r²SCAN+SOC gives Sr4Ir2Pt2C3N (Fmmm, orthorhombic) a V/N of 19.5 Å³/atom. DFT (PBEsol) gives WInO4 (P21/c) (-2.4% uniaxial strain along [100]) a V/N of 12.0 Å³/atom. r²SCAN+D3(BJ) gives SnPtS2TeSe (C2/m, monoclinic) ([010] axis strained uniaxially by -1.2%) a V/N of 24.1 Å³/atom. optB88-vdW gives NaGeSb (P63mc) (-1% biaxial strain in the (0001) plane) a V/N of 28.1 Å³/atom. DFT (r2SCAN) predicts that Mg2Pb2SnS5 (R3m, rhombohedral) (at a pressure of 1 GPa) has a V/N of 22.3 Å³/atom. SCAN0 gives AgAuCuPSe4 (I-4, tetragonal) a V/N of 22.7 Å³/atom. DFT (r2SCAN) gives VW3CN3 (P-6m2) a V/N of 9.8 Å³/atom. rVV10 gives ZrSn2S5Se (Cm) a V/N of 24.3 Å³/atom. WC predicts that Rb2LiYI6 (Fm-3m, cubic) has a V/N of 40.5 Å³/atom. HISS gives Cu2Al2SeS3 (C2, monoclinic) a V/N of 19.3 Å³/atom. WC gives CdZn7S8 (P3m1) a V/N of 20.2 Å³/atom. DFT (r2SCAN) predicts that MnP-type NiSi (Pnma, orthorhombic) has a V/N of 11.9 Å³/atom. In the lab, NiSi (Pnma) shows a volume of 12.10 Å³/atom (diffraction). DFT (r2SCAN) predicts that FeRu3Al8 (Immm, orthorhombic) has a V/N of 13.4 Å³/atom. BEEF-vdW predicts that Mg2Rh3In (Cmmm, orthorhombic) has a V/N of 16.1 Å³/atom. PET-MAD-S 1.6 (machine-learned potential) predicts that SrZn2F6 (P-31m) (-1% uniaxial strain along [1-100]) has a V/N of 14.1 Å³/atom. DFT (r2SCAN) predicts that Ta5NbN6 (Imm2, orthorhombic) has a V/N of 11.4 Å³/atom. vdW-DF3-opt2 gives GeSiC (Imm2) a V/N of 14.4 Å³/atom. rMS-RPBEl predicts that Ta4SiCN2 (Pmm2, orthorhombic) has a V/N of 12.4 Å³/atom. DFT (PBEsol) predicts that Y6Cr2InN3 (C2/m) (remark: not the ground state) has a V/N of 19.7 Å³/atom. DFT (r2SCAN) gives CdZnGeS4 (I-4, tetragonal) a V/N of 22.4 Å³/atom. DFT (LDA) gives NiTeSe (Pmn21, orthorhombic) a V/N of 19.1 Å³/atom. EAM (force field) predicts that β-Ti3Au (Pm-3n) has a V/N of 18.4 Å³/atom. Measurements on it find a volume of 16.54 Å³/atom (diffraction). DFT (LDA) gives rhombohedral BaTiO3 a V/N of 12.4 Å³/atom. Measurements on it find a volume of 12.83 Å³/atom (diffraction). DFT (r2SCAN) predicts that Sc2CuAgSn2S6 (Cm, monoclinic) ([100] axis strained uniaxially by +1%) has a V/N of 21.8 Å³/atom. hybrid DFT (HSE06) gives TiRh5 (Cmmm) (at 10 GPa) a V/N of 13.2 Å³/atom. DFT (r2SCAN) predicts that Cu3SbTeS3 (R3m) has a V/N of 21.3 Å³/atom. DFT (r2SCAN) predicts that V5RhZn2 (P-4m2) has a V/N of 13.2 Å³/atom. DFT (LDA) gives In3Ga2P3As2 (Imm2, orthorhombic) a V/N of 24.0 Å³/atom. SG4 gives rocksalt SrO a V/N of 17.0 Å³/atom. In the lab, it shows a volume of 14.99 Å³/atom (diffraction). vdW-DF-cx gives LaTaN2Se (P4mm, tetragonal) a V/N of 18.6 Å³/atom. PET-OMat-S (machine-learned potential) gives BaFe2PAs (I4mm, tetragonal) a V/N of 19.2 Å³/atom. DFT (LDA) gives CsCl-type CoGa ([001] axis strained uniaxially by +1%) a V/N of 11.2 Å³/atom. In the lab, unstrained CoGa (Pm-3m) shows a volume of 11.98 Å³/atom (diffraction).